Simulation summary

crystal; symmetry; system; functional; remark; result; measured
rock-salt caesium bromide; -; -; GGA-PBEsol; without LO-TO splitting; highest-frequency Γ mode without LO–TO splitting 72 cm⁻¹; CsBr (Pm-3m): highest zone-centre phonon = 76.39 cm⁻¹ (measured phonon dispersion)
rhombohedral Bi3SbTe6; R-3m, #166; -; r2SCAN+rVV10; doubtful: it includes the strain energy of another functional's geometry; energy relative to the ordered Pm structure -0.249 meV per atom; -
monoclinic K2Mn2Nb4O13; C2/m, #12; -; r²SCAN; -; maximum spin magnetic moment on a single atom 4.500 μ_B; -
orthorhombic HfCoSi4; Amm2, #38; on the lattice of HfTiSi4; GGA-PBEsol; -; average DOS within approximately ±0.2 eV of the Fermi level 0.553 states/eV per atom; -
Ga4N3As; Pmm2; +2.25% shear strain between [010] and [100]; GGA-PBE; -; "⟨dNN⟩ 2.052 Å; min. N–1NN distance 1.976 Å; distance from nitrogen to the furthest atom in its first coordination sphere 2.055 Å"; -
orthorhombic InGa2Sb2As; Imm2, #44; on the lattice of InAl2Sb2As; GGA-PBEsol; -; "⟨dNN⟩ 2.562 Å; mean bond length between the Ga site and its 4 nearest neighbours 2.611 Å"; -
orthorhombic SbNbTe4; Cmmm, #65; -; LDA; -; average DOS within approximately ±0.2 eV of the Fermi level 0.481 states/eV per atom; -
rhombohedral LaLuAl2O6; R32, #155; -; GGA-PBE; -; computed band-gap energy 4.96 eV; -
B20 CoSi; P213; +1.5% biaxial strain in the (111) plane; PET-MAD-S 1.6 (machine-learned potential); without LO-TO splitting; highest-frequency Γ mode without LO–TO splitting 432 cm⁻¹; unstrained CoSi (P213): highest zone-centre phonon = 420 cm⁻¹ (single crystal, infrared reflectivity)
B2 ScRu; -; at 12 GPa; GGA-PBEsol; -; "lattice constant a 3.099 Å; ρ_calc 8.145 g/cm3; ⟨dNN⟩ 2.684 Å; min. Ru–1NN distance 2.684 Å; distance from ruthenium to the furthest atom in its first coordination sphere 2.684 Å; volumetric strain -6.451 %"; "ScRu (B2, Pm-3m) at ambient pressure: density = 7.4 g/cm³; ScRu (Pm-3m) at ambient pressure: a = 3.203 Å (diffraction)"
HfSeTe; -; atomically thin sheet, +1.5% biaxial strain in its plane; r²SCAN; -; conduction band minimum below the vacuum level 4.66 eV; -
monoclinic Mg2ZnO3; C2/m, #12; -3% biaxial strain in the (010) plane, other dimensions held; GGA-PBEsol; -; electron effective mass m* 0.31 m0; -
tetragonal PbTi2SnO6; P4/mmm, #123; -; GGA-PBEsol; -; "lattice constant a 3.914 Å; unit-cell parameter c 7.826 Å; ρ_calc 7.170 g/cm3; ⟨dNN⟩ 2.116 Å"; -
orthorhombic SrPbTi2O6; Pmm2, #25; -; GGA-PBEsol; doubtful; electron effective mass m* 0.66 m0; -
hexagonal molybdenum monophosphide; P6_3/mmc, #194; -; LDA; -; volume 14.0 Å³/atom; MoP (P-6m2): volume = 14.35 Å³/atom (diffraction)
hexagonal manganese monoantimonide; -; -; GGA-PBEsol; -; "average DOS within approximately ±0.2 eV of the Fermi level 0.875 states/eV per atom; Fermi-surface average of vF 3.164 10⁵ m/s; spin polarisation near the Fermi level -31.74 %; maximum spin magnetic moment on a single atom 2.722 μ_B"; ordered moment = 3.3 μB (NiAs type, powder, for Mn, 293 K, magnetic form factor extrapolated to zero scattering vector, neutron diffraction)